DFT results

compound  symmetry  case  theory  calculated lowest direct bandgap [eV]  measured
antifluorite Li$_{2}$Te  -  -3% uniaxial deformation along [001]  GW (G0W0@PBE)  4.664  -
TaNbO$_{5}$  I4mm, #107  -  HSE06@PBE  3.146  -
high-temperature Ru$_{2}$Ge$_{3}$  -  biaxial ε$_{∥}$ = +1.5%, (001) plane  GGA-PBE  0.220  unstrained Ru2Ge3 (tetragonal high-temperature phase, P-4c2): band gap 0.34 eV (high-temperature phase, gap derived from resistivity, resistivity vs temperature)
Mg3Zn5S8  Pm  +2% biaxial strain in the (100) plane  r²SCAN  2.786  -
Ca$_{3}$MgF$_{8}$  Cmmm, #65  -3% (010) biaxial strain, out-of-plane dimension fixed  GGA-PBE  6.935  -
PbIn$_{2}$O$_{4}$  Ama2, #40  -  WC  2.510  -
trigonal Zn₃SSeTe  #156  -1.5% (0001) biaxial strain  GW (G0W0@PBE)  0.890  -
ZrTiS4  Pmmn  -  r²SCAN  0.962  -
Pb$_{2}$ZrSnO$_{6}$  R3m, #160  -  GGA-PBE  2.956  -
SrMg$_{2}$P$_{2}$  P-3m1, #164  -  SCAN  2.678  -
stannite Ag$_{2}$ZnSnS$_{4}$  -  +5.4% shear deformation between [110] and [001]  HSE  1.194  -
Tl$_{2}$SnF$_{6}$  P-3m1, #164  constrained to the Cs$_{2}$SnF$_{6}$ lattice  HSE06@PBE  6.116  -
wurtzite-stannite MgCu$_{2}$SiS$_{4}$  -  -  GGA-PBE  1.616  band gap 3.2 eV (powder, UV/Vis/NIR diffuse reflectance)
HgF$_{2}$  Fm-3m, #225  at 2.5 gigapascals  GW (G0W0@PBE)  2.583  -
InSi2TaO8  I-4m2  on the lattice of BiSi2TaO8  GGA-PBE  3.358  -
ZrSi5C6  P3m1  -  HSE06@PBE  1.787  -